First-principles data

## monoclinic Ga2S3
GGA-PBEsol results
remark: without LO-TO splitting
highest Γ-point phonon frequency: 392 1/cm
observed: highest zone-centre phonon 407 cm⁻¹ (powder, Raman scattering)

## GaAl2P2As [I-4m2]
BLYP+D3 results
remark: without LO-TO splitting
highest Γ-point phonon frequency: 436 1/cm

## CuAu-type NbIr
PET-OMAD-S (machine-learned potential) results
remark: without LO-TO splitting
highest Γ-point phonon frequency: 207 1/cm

## Y2ScInN4 [R-3m]
PET-MAD-S 1.6 (machine-learned potential) results
remark: without LO-TO splitting
highest Γ-point phonon frequency: 602 1/cm

## A15 V3Ir [Pm-3n]
MACE-MPA-0 (machine-learned potential) results
remark: without LO-TO splitting
highest Γ-point phonon frequency: 214 1/cm

## Mg2Si [Fm-3m]
PBEsol+D3(BJ) results
remark: without LO-TO splitting
highest Γ-point phonon frequency: 304 1/cm
observed: highest zone-centre phonon 267 cm⁻¹ (at 300 K)

## beta-Sn [I41/amd], +4.5% biaxial strain in the (001) plane, other dimensions held
r2SCAN meta-GGA results
remark: without LO-TO splitting
highest Γ-point phonon frequency: 90 1/cm
observed: unstrained Sn (β-Sn, I41/amd): highest zone-centre phonon 132.5 cm⁻¹ (Γ5 mode, neutron scattering)

## HgZnSe2 [R3m]
PET-OMAD-S (machine-learned potential) results
remark: without LO-TO splitting
highest Γ-point phonon frequency: 208 1/cm

## TiMoN2 [Imm2]
GGA-PBE results
remark: without LO-TO splitting
highest Γ-point phonon frequency: 611 1/cm

## L12 ScGa3 [Pm-3m]
r2SCAN meta-GGA results
remark: without LO-TO splitting
highest Γ-point phonon frequency: 256 1/cm

## zircon-type LuPO4 [I41/amd]
GGA-PBEsol results
remark: without LO-TO splitting
highest Γ-point phonon frequency: 1041 1/cm
observed: highest zone-centre phonon 1069 cm⁻¹ (single crystal, polarized micro-Raman at room temperature)

## layered LiCoO2 [R-3m], (0001) biaxial strain, ε = +1.5%
RPBE results
remark: without LO-TO splitting
highest Γ-point phonon frequency: 546 1/cm
observed: unstrained LiCoO2 (rhombohedral layered, R-3m): highest zone-centre phonon 595 cm⁻¹ (Raman spectroscopy)

## chalcopyrite AgInS2
GGA-PBEsol results
remark: without LO-TO splitting
highest Γ-point phonon frequency: 311 1/cm

## Zn2HgSSe2 [I-4m2]
PET-OMat-S (machine-learned potential) results
remark: without LO-TO splitting
highest Γ-point phonon frequency: 264 1/cm

## zinc-blende AlAs [F-43m], +1.6% uniaxial strain along [001], other dimensions held
GGA-PBEsol results
remark: without LO-TO splitting
highest Γ-point phonon frequency: 348 1/cm
observed: unstrained AlAs (zinc blende, F-43m): highest zone-centre phonon 363 cm⁻¹ (Raman)

## NbVRuC [P-6m2]
PET-MAD-S 1.6 (machine-learned potential) results
remark: without LO-TO splitting
highest Γ-point phonon frequency: 635 1/cm

## Sc2GaC2 [I4/mmm]
GGA-PBEsol results
remark: without LO-TO splitting
highest Γ-point phonon frequency: 694 1/cm

## D022 VAl3 [I4/mmm], -2.4% uniaxial strain along [110]
MACE-MPA-0 (machine-learned potential) results
remark: without LO-TO splitting
highest Γ-point phonon frequency: 368 1/cm

## Pt2Al3 [P-3m1]
GGA-PBEsol results
remark: without LO-TO splitting
highest Γ-point phonon frequency: 357 1/cm

## GaAlN2 [R3m], under an applied pressure of 1.5 GPa
GGA-PBEsol results
remark: without LO-TO splitting
highest Γ-point phonon frequency: 714 1/cm

## α-GeTe [R3m], +1% biaxial strain in the (11-20) plane
DFT-LDA results
remark: without LO-TO splitting
highest Γ-point phonon frequency: 126 1/cm
observed: unstrained GeTe (rhombohedral, R3m): highest zone-centre phonon 122 cm⁻¹ (A1 mode, Raman)

## PdS [P63/mmc], in the NiS lattice
PET-OMat-S (machine-learned potential) results
remark: without LO-TO splitting
highest Γ-point phonon frequency: 322 1/cm
observed: unstrained PdS (tetragonal PdS, P42/m): highest zone-centre phonon 400.1 cm⁻¹ (ceramic, 10 K, Raman scattering)

## In3PSb2 [Imm2]
GGA-PBEsol results
remark: without LO-TO splitting
highest Γ-point phonon frequency: 300 1/cm

## ScInN2 [R3m]
PET-OMat-S (machine-learned potential) results
remark: without LO-TO splitting
highest Γ-point phonon frequency: 565 1/cm

## W2IrAg [Pmm2]
SevenNet-l3i5 (machine-learned potential) results
remark: without LO-TO splitting
highest Γ-point phonon frequency: 227 1/cm

## rhombohedral Al4C3, (0001) biaxial strain, ε = -1%
GGA-PBEsol results
remark: without LO-TO splitting
highest Γ-point phonon frequency: 858 1/cm
observed: Al4C3 (R-3m): highest zone-centre phonon 864 cm⁻¹ (the highest of six Raman-active modes, at room temperature, by Raman spectroscopy, on a powder)

## SrB6 [Pm-3m]
PET-OMAD-S (machine-learned potential) results
remark: without LO-TO splitting
highest Γ-point phonon frequency: 1185 1/cm

## Li2PtIn [F-43m]
PET-OMAD-S (machine-learned potential) results
remark: without LO-TO splitting
highest Γ-point phonon frequency: 379 1/cm

## KAuTe [P63/mmc]
GGA-PBEsol results
remark: without LO-TO splitting
highest Γ-point phonon frequency: 129 1/cm

## TiCuAl [I4mm]
GGA-PBEsol results
remark: without LO-TO splitting
highest Γ-point phonon frequency: 305 1/cm

## SnCu2Sb [P-6m2]
GGA-PBEsol results
remark: without LO-TO splitting
highest Γ-point phonon frequency: 229 1/cm

## ReB2-type OsB2
GGA-PBEsol results
remark: without LO-TO splitting
highest Γ-point phonon frequency: 726 1/cm